Simulation summary

compound; space group; measured; method; remark; result
Fe₅O₁₂Y₃; No. 230; a = 12.376 Å; LAK; -; cell length a 12.481 Å
orthorhombic GaLiSe₂; -; a = 6.832, b = 8.237, c = 6.535 Å (diffraction, on the paper's own axes); rVV10; -; "cell length a 6.971 Å; cell parameter along the b axis 8.301 Å; c lattice constant 6.671 Å"
rock-salt AgF; Fm-3m; a = 4.94 Å (rock-salt); AM05; -; cell length a 4.924 Å
B₃NO₁₀Pb₃; No. 62; a = 10.348, b = 7.891, c = 11.212 Å (293 K, diffraction, on the paper's own axes); DFT (r2SCAN); -; "cell length a 10.392 Å; cell parameter along the b axis 7.987 Å; c lattice constant 11.162 Å"
zinc-blende SZn; No. 216; a = 5.406 Å (zincblende); DFT-PBEsol; -; cell length a 5.357 Å
titanite-type CaSi2O5; C2/c; a = 6.342 Å (single crystal, single-crystal X-ray diffraction at room pressure, on the paper's own axes); optB88-vdW; -; "cell length a 6.379 Å; cell parameter along the b axis 8.451 Å; c lattice constant 6.590 Å; β 113.21 degrees"
Ge₂Os; No. 12; -; rev-vdW-DF2; -; "cell length a 9.060 Å; cell parameter along the b axis 3.121 Å; c lattice constant 7.724 Å; β 119.20 degrees"
Al₃Pd₂Sm; No. 191; a = 5.413, c = 4.2 Å (diffraction); r2SCAN+D4; -; "cell length a 5.392 Å; c lattice constant 4.203 Å"
rhombohedral BiI₃; -; a = 7.5, c = 20.65 Å (DO5); revTPSS; it relaxed far from the starting structure; "cell length a 7.751 Å; c lattice constant 26.176 Å"
skutterudite RhSb₃; -; a = 9.229 Å; DFT (LDA); -; cell length a 9.184 Å
CaZn2; Imma; a = 4.591, b = 7.337, c = 7.667 Å (on the paper's own axes); SCAN; -; "cell length a 4.508 Å; cell parameter along the b axis 7.291 Å; c lattice constant 7.375 Å"
monoclinic GaTe; -; a = 17.404, b = 4.077, c = 10.456 Å (on the paper's own axes); r2SCAN+D4; -; "cell length a 17.701 Å; cell parameter along the b axis 4.086 Å; c lattice constant 10.586 Å; β 105.65 degrees"
CsLaP4O12; P21; -; rVV10; -; "cell length a 7.277 Å; cell parameter along the b axis 9.361 Å; c lattice constant 8.874 Å; β 99.25 degrees"
alpha-GeTe; No. 160; a = 4.162, c = 10.672 Å (polycrystal, 295 K, XRD); DFT-PBEsol; -; "cell length a 4.162 Å; c lattice constant 10.475 Å"
rock-salt LiCl; Fm-3m; a = 5.14 Å (298 K); HSEsol; -; cell length a 5.052 Å
hexagonal WC; P-6m2; a = 2.905, c = 2.838 Å (powder, X-ray diffraction at 1 bar); hybrid DFT (HSE06); -; "cell length a 2.899 Å; c lattice constant 2.827 Å"
EuIr2Si2; I4/mmm; a = 4.084, c = 10.111 Å (300 K, synchrotron powder diffraction); hybrid DFT (HSE06); -; "cell length a 4.094 Å; c lattice constant 10.275 Å"
Ba₃MgNb₂O₉; No. 164; a = 5.776, c = 7.089 Å (perovskite, ceramic); RPBE; -; "cell length a 5.883 Å; c lattice constant 7.218 Å"
sylvanite (AgAuTe₄); -; b = 4.478 Å (X-ray structure refinement, on the paper's own axes); OFR2; -; "cell length a 8.890 Å; cell parameter along the b axis 4.461 Å; c lattice constant 10.159 Å; β 124.16 degrees"
Br₃In; No. 12; a = 6.646, b = 11.641, c = 6.633 Å (diffraction, on the paper's own axes); PBE0; -; "cell length a 6.849 Å; cell parameter along the b axis 11.860 Å; c lattice constant 7.494 Å; β 105.66 degrees"
YAg2; I4/mmm; a = 3.701, c = 9.201 Å (MoSi2 type); vdW-DF2; -; "cell length a 3.878 Å; c lattice constant 9.443 Å"
LaAu; Pnma; a = 7.605 Å (single crystal, 295 K, single-crystal X-ray diffraction, on the paper's own axes); DFT-PBE; -; "cell length a 7.642 Å; cell parameter along the b axis 4.899 Å; c lattice constant 5.973 Å"
ZnTe; F-43m; a = 6.09 Å (zincblende, 300 K); vdW-DF-cx; -; cell length a 6.096 Å
cubic GeO₃Sr; -; -; SCAN; -; cell length a 3.803 Å
Li₂O; No. 225; a = 4.628 Å (antifluorite); hybrid DFT (HSE06); -; cell length a 4.567 Å
hexagonal AlO₃Y; -; a = 3.678, c = 10.52 Å (hexagonal); r2SCAN+rVV10; -; "cell length a 3.448 Å; c lattice constant 11.350 Å"
EuSe₂; No. 140; a = 6.396, c = 7.859 Å (tetragonal, single crystal, 273 K, single-crystal X-ray diffraction); PBE0; -; "cell length a 6.406 Å; c lattice constant 7.894 Å"
kesterite-type Cu₂S₄SnZn; -; a = 5.435 Å (tetragonal); AM05; -; "cell length a 5.385 Å; c lattice constant 10.777 Å"
chalcopyrite As₂SnZn; -; a = 5.852 Å; MS2; -; "cell length a 5.854 Å; c lattice constant 11.774 Å"
pyrite-type P₂Si; -; a = 5.691 Å (diffraction); r2SCANh; -; cell length a 5.709 Å
InPS₄; No. 82; a = 5.6, c = 9.02 Å (structure determination); DFT (r2SCAN); -; "cell length a 5.766 Å; c lattice constant 9.006 Å"
AgRb₂S₄V; No. 70; a = 5.82, b = 13.359, c = 23.184 Å (diffraction, on the paper's own axes); DFT-PBEsol; -; "cell length a 5.704 Å; cell parameter along the b axis 13.326 Å; c lattice constant 23.022 Å"